Simulation summary

## γ-nickel orthosilicate
MACE-MPA-0 (machine-learned potential) results
mean atomic volume: 9.6 Å^3/atom
observed: volume = 9.30 Å³/atom (296 K, diffraction)

## Bi₄Sb₂Te₉ (C2/m)
PBE+D3(BJ) results
mean atomic volume: 32.9 Å^3/atom